Simulation summary

Crystal	Symmetry	Case	Method	Remark	Result	experimental value
Ca2MgCrO6	I4/m	-	HSE06	-	E_f -2.2 eV per atom	-
SrAgO2	P4/mmm	ε_[001] = +1.6%, uniaxial	HISS	-	lowest optical-branch frequency at the BZ center (negative for an imaginary mode) 105.2 1/cm	-
Sc2AlN3	P-3m1	(0001) biaxial strain, ε = +2.4%	MGGAC	-	calculated minimum vertical band gap 2.533 eV	-
LaBiFe2O6	R32	-	SevenNet-0 (machine-learned potential)	-	max. Γ phonon freq. (computed cell) 576.6 1/cm	-
Ga2SnS	I-42d	-	TM	-	mean atomic volume 25 A^3/atom	-
CdTiSeO6	P312	in the CdTiTeO6 lattice	mTASK	-	calculated energy gap 2.6 eV	-
RhNi2AgAl4	P4/mmm	-	SevenNet-0 (machine-learned potential)	-	bulk modulus B 141 GPa	-
InGa2B2As5	R3m	-	r2SCAN	without LO-TO splitting	highest-frequency Γ mode without LO–TO splitting 635 1/cm	-
GeN3Cl	P21/m	-	WC	-	calculated minimum vertical band gap 3.027 eV	-
BaNiZnCl6	P312	-	HSE06	doubtful	directionally averaged hole effective mass (harmonic mean) 4.187 m₀	-
KAlSeTe	I212121	+3.6% uniaxial strain along [010], other dimensions held	r²SCAN+SOC	-	calculated minimum vertical band gap 2.815 eV	-
Na2ZrSe3	C2/m	-	PBEsol	-	mean atomic volume 23 A^3/atom	volume = 23.81 Å³/atom (diffraction)